- Sc5SeS4 [Immm], -1% uniaxial strain along [100]: DFT-r2SCAN volume 18.1 Å³/atom
- TaNb2MoC4 [Cm]: DFT-PBEsol volume 10.8 Å³/atom
- Ba2PtCoSb2 [P-6m2]: DFT-HSE06 (remark: doubtful) volume 30.0 Å³/atom
- CdBe3S3Se [Amm2]: LAK volume 18.3 Å³/atom
- zinc-blende GaN [F-43m], +1.6% uniaxial strain along [110]: Stillinger-Weber (force field) volume 11.6 Å³/atom; vs experimental value: unstrained GaN (P63mc): volume = 11.52 Å³/atom (diffraction)
- NbRu2Mg [Fm-3m]: DFT-PBEsol volume 14.9 Å³/atom
- ordered Cd0.75Hg0.25S0.75Se0.25 [P4/mmm]: DFT-PBEsol volume 20.6 Å³/atom
- Ag9Cu [C2/m], at 4 GPa: EAM (force field) volume 16.0 Å³/atom
- PtRhNiAl3 [P4mm], -2.4% uniaxial strain along [110]: HISS+SOC volume 12.9 Å³/atom
- Rh2Ga2Ge [P-3m1]: DFT-r2SCAN volume 15.5 Å³/atom
- carbon diselenide [Pa-3]: SCAN+rVV10 volume 29.3 Å³/atom
- V5Cr3 [P4/mmm], +1% uniaxial strain along [110]: DFT-PBEsol volume 12.2 Å³/atom
- MgCdBe2Te4 [P3m1]: N12 volume 27.6 Å³/atom
- scandium(III) telluride [Fddd]: DFT-r2SCAN volume 30.4 Å³/atom; vs experimental value: volume = 29.41 Å³/atom (298 K, diffraction)
- PbSe [R3m]: N12 volume 35.4 Å³/atom; vs experimental value: PbSe (Fm-3m): volume = 28.45 Å³/atom (120 K, diffraction)
- BaTiS4 [C2/c], -1% biaxial strain in the (100) plane: MACE-MPA-0 (machine-learned potential) volume 27.5 Å³/atom
- Mg2CdS2Te [Cmc21], +3% biaxial strain in the (001) plane: DFT-HSE06 volume 27.4 Å³/atom
- BaPdAs [P-6m2]: DFT-PBEsol volume 25.3 Å³/atom
- Ta4RhIn [I422]: DFT-HSE06 volume 18.0 Å³/atom
- ordered Cd0.25Hg0.25Zn0.5S [Ama2]: N12 volume 22.0 Å³/atom
- PbAs [P63/mmc]: optPBE-vdW volume 28.2 Å³/atom
- C16H10HgN4O2 [P-1], at 3 GPa: rVV10 volume 9.1 Å³/atom; vs experimental value: C16H10HgN4O2 (P-1) at ambient pressure: volume = 10.44 Å³/atom (85 K, diffraction)
- C7H10O5 [P21], at 2 GPa: r2SCAN+D3(BJ) volume 7.8 Å³/atom; vs experimental value: C7H10O5 (P21) at ambient pressure: volume = 9.03 Å³/atom (100 K, diffraction)
- ZrAu4 [I4/m]: PET-OMAD-S (machine-learned potential) volume 17.5 Å³/atom